According to DFT-PBEsol, Sr2HfRuO6 (C2/m) (+1% biaxial strain in the (100) plane) has a mean atomic volume of 13 A^3/atom.

Experiment gives AgNbO3 (Pbcm) a volume of 12.15 Å³/atom (292 K, diffraction). According to MACE-MPA-0 (machine-learned potential), AgNbO3 (R-3) has a mean atomic volume of 14 A^3/atom.